Calculated properties

r²SCAN gives Ta₂CN (space group P4/mmm) a ρλ along the worst axis of 5.73 ×10⁻¹⁶ Ω m².

r²SCAN gives Zr₅In₂Si₂ (space group Cmce) a bare intraband plasma frequency ħω_p of 2.29 eV, a smallest principal value of unscreened ħω_p of 1.47 eV, a lowest-energy plasmon of 15.78 eV, a percentage of solar radiation absorbed by an opaque slab of 47 %, a visible light transmission (VLT) through a 10 nm film of 25 % and a hyperbolic bandwidth of 0.00 eV.

r2SCAN+U predicts that CoCO₃ (space group Cmcm) has a principal EFG component Vzz at the Co site of 9.59 ×10²¹ V/m², an EFG asymmetry parameter η at the Co site of 0.10, an abs(CQ) for Co of 97.4 MHz, a highest nuclear quadrupole resonance frequency of cobalt of 20.8 MHz, a principal EFG component Vzz at the C site of 2.97 ×10²¹ V/m² and an EFG asymmetry parameter η at the C site of 0.08.

r2SCAN+rVV10 predicts that LaYSbTe (space group R3m) has a shortest Y–Sb distance of 3.06 angstrom, a shortest Y–Te distance of 3.14 angstrom and a shortest La–Sb distance of 3.19 angstrom.

r²SCAN gives Sc3InC2 (space group P63/mmc) an enthalpy of formation of -0.60 eV atom⁻¹.

r²SCAN gives LaNiRhSi₂ (space group P4/nmm) a shortest Ni–Si distance of 2.37 angstrom, a shortest Rh–Si distance of 2.42 angstrom and a shortest La–Si distance of 3.12 angstrom.

r²SCAN predicts that Sr₂MgPd₃Sn₄ (space group P4̄m2) has an abs(CQ) for Mg of 1.45 MHz and a highest nuclear quadrupole resonance frequency of magnesium of 0.435 MHz.

r2SCAN+rVV10 gives C₃H₆N₈ (space group P1̄) a volume per atom of 8.2 Å³/atom. In the lab, C3H6N8 (P-1) shows a volume of 8.57 Å³/atom (150 K, diffraction).

r²SCAN gives HfZrZn6 (space group P-6m2) (remark: metallic, and in good metals electrons carry most of the heat) a K/μ of 3.72, a speed of longitudinal sound waves of 4.24 km/s, a transverse elastic wave velocity vt of 1.89 km/s, a mean acoustic wave velocity of 2.13 km/s, a θD of 253 K and a κ_min of 0.71 W/m-K.

r²SCAN gives VCr₂Ir₃ (space group Cmmm) an enthalpy of formation of -0.37 eV atom⁻¹.

r2SCAN+rVV10 predicts that PtIrI₆Br (space group P312) has an enthalpy of formation of -0.14 eV atom⁻¹.

r²SCAN predicts that CrCu₄Sn (space group F4̄3m) has an electronic DOS at the Fermi energy of 0.29 per eV per atom.

r²SCAN predicts that NiPtGa4 (space group P4/mmm) has a bulk modulus K of 128 GPa.

r²SCAN gives Nb₂Ni₂Sn (space group P4₂/mnm) an electronic DOS at the Fermi energy of 0.76 per eV per atom.

r²SCAN predicts that Ca₂NiPtN (space group P4/mmm) (remark: metallic, and in good metals electrons carry most of the heat) has an electronic thermal conductivity at 300 K from the Wiedemann–Franz law (PBEsol) of 120 W/m-K, a K/μ of 1.85, a speed of longitudinal sound waves of 4.90 km/s, a transverse elastic wave velocity vt of 2.75 km/s, a mean acoustic wave velocity of 3.06 km/s, a θD of 352 K and a κ_min of 0.86 W/m-K.

r²SCAN gives Nb₂PdSn (space group Immm) a reflectivity at 450 nm of 58 %, a reflectivity at 550 nm of 53 %, a reflectivity at 633 nm of 56 % and a reflectivity at 650 nm of 56 %.